Computed values

| Compound | Space group | Method | Volume [Å^3/atom] | measured |
|---|---|---|---|---|
| Al₂GaP₂Sb | I4̄m2, tetragonal | PET-OMat-S (machine-learned potential) | 23.7 | - |
| Se₄TeV | P1̄, triclinic | rVV10 | 25.3 | - |
| Co4CuAl5 | C2/m | DFT (r2SCAN) | 11.6 | - |
| CuGeSr | I4₁md, tetragonal | r²SCAN+D3(BJ)-ATM | 22.6 | - |
| AsIn₂Ti₅ | Fmmm, orthorhombic | DFT-PBEsol | 16.8 | - |
| MoTaW | Fmm2, orthorhombic | DFT-PBEsol | 16.1 | - |
| CoFe₃Mn | Cmmm, orthorhombic | DFT-PBEsol | 10.8 | - |
| AsCr₃Hf₃P₂ | P6̄2m, hexagonal | DFT-PBEsol | 14.3 | - |
| Zr3Au2In | P4/mmm | PET-OMAD-S (machine-learned potential) | 19.7 | - |
| CrRh₃ | Pm3̄m, cubic | SevenNet-l3i5 (machine-learned potential) | 13.8 | - |
| La₂MgY | P4mm, tetragonal | SevenNet-0 (machine-learned potential) | 32.7 | - |
| PtTa | P4/nmm, tetragonal | DFT-PBEsol | 16.4 | - |
| ordered Sn₁.₅Ge₁.₅N₄ | Imm2, orthorhombic | SevenNet-l3i5+D3(BJ) (machine-learned potential) | 11.8 | - |
| Ni6ZnGe | P4/mmm | DFT-PBEsol | 10.9 | - |
| MgSb₄Sr₄Zn | Cm, monoclinic | hybrid DFT (HSE06) | 33.3 | - |
| CeNiSi₄ | Cmcm, orthorhombic | DFT-PBEsol | 15.7 | - |
| C₂Sc₃Y₃ | C2, monoclinic | DFT (r2SCAN) | 22.6 | - |
| Cd4SeTe2S | Pm | DFT (LDA) | 29.6 | - |
| orthorhombic AgInSe₂ | - | PET-OMat-S (machine-learned potential) | 29.0 | AgInSe2 (I-42d): volume 27.00 Å³/atom (diffraction) |
| CdSbTe2Cl | C2/m | DFT-PBEsol | 30.3 | - |
| Cu₃FeSc₄ | Pmmm, orthorhombic | DFT-PBEsol | 16.0 | - |
| Cu₂GeHgS₂Se₂ | P1, triclinic | DFT (r2SCAN) | 21.5 | - |
| InSn2 | I4/mmm | OFR2 | 26.2 | - |
| InNiSb | F-43m | DFT (LDA) | 19.4 | - |